Crystal & Space group & Case & experimental value & Theory & Remark & Result \\
\hline
Rh₃As₂ & P-3m1, trigonal & - & - & SevenNet-0 (machine-learned potential) & without LO-TO splitting & highest zone-center phonon 220 cm-1 \\
antiperovskite Ti3InC & Pm-3m & - & - & r2SCAN meta-GGA & - & calculated band gap 0.00 eV \\
ordered YCuTe₀.₅S₁.₅ & Cm, monoclinic & - & - & GGA-PBEsol & - & hole mass (harmonic mean over directions) 0.247 m_e; shear modulus (Hill average) 34.36 GPa; Young's modulus (Hill average) 89.39 GPa; highest zone-centre vibration of the computed cell 312.2 cm⁻¹; energy of mixing from YCuS2 and YCuTe2 in the P3m1 structure 62.99 meV/atom; Poisson's ratio (Hill average) 0.301 \\
AgAlSe₂ & P-4m2, tetragonal & (001)-plane biaxial strain: +0.75% & - & r2SCAN meta-GGA & - & energy relative to the unstrained cell 0.554 meV/atom; mean in-plane stress, positive in tension 0.496 GPa \\
Zr₂CB & Pmma, orthorhombic & - & - & HSE06 hybrid DFT & - & calculated band gap 0.00 eV \\
RbAuSeTe2 & C2/c & - & - & DD-RSH-CAM & - & calculated smallest direct gap 1.386 eV \\
Hf₃Zr₃C & P1, triclinic & - & - & PET-MAD-S 1.6 (machine-learned potential) & - & bulk modulus 93 GPa \\
SrTa2O6 & C2/m & - & SrTa2O6 (Pnma): band gap 4.4 eV (powder, diffuse-reflection absorption spectroscopy) & GW (G0W0 from r2SCAN) & - & calculated band gap 6.36 eV \\
Mg₂ScSn & P4/mmm, tetragonal & at 2 GPa & - & HISS & without LO-TO splitting & highest zone-center phonon 292 cm-1 \\
CrReNi₈ & P4/m, tetragonal & - & - & GGA-PBEsol & without LO-TO splitting & highest zone-center phonon 294 cm-1 \\
Ti₆HfAl & P-6m2, hexagonal & - & - & HSE06 hybrid DFT & - & lowest optical phonon at the zone centre (negative if imaginary) -83.88 cm⁻¹ \\
Ba₂ScNaO₄ & P4/mmm, tetragonal & - & - & SCAN+rVV10 & - & electron effective mass 0.47 m_e \\
Cs₃Ag₂Cl₂Br₃ & I4/mmm, tetragonal & +2% uniaxial deformation along [110] & - & r2SCAN meta-GGA & - & lattice constant a 5.204 Å; lattice constant c 27.96 Å; density 4.059 g/cm³; mean distance to the nearest neighbour 3.054 Å; shortest distance from Br to its first shell of neighbours 2.651 Å; longest distance from Br to its first shell of neighbours 3.968 Å \\
YbRu₂Si₂ & I4/mmm, tetragonal & - & - & DFT-LDA & - & density of states within about 0.4 eV of the Fermi level 2.743 states/eV per atom \\
KInMo2O8 & P-3m1 & - & - & HSE06 hybrid DFT & - & density 3.598 g/cm³; mean distance to the nearest neighbour 1.874 Å; lattice constant a 5.840 Å; lattice constant c 7.404 Å; mean distance from the K site to its 20 nearest neighbours 3.417 Å \\
Ca3NbVO8 & Cm & - & - & GGA-PBEsol & - & volume 13.7 Å³/atom \\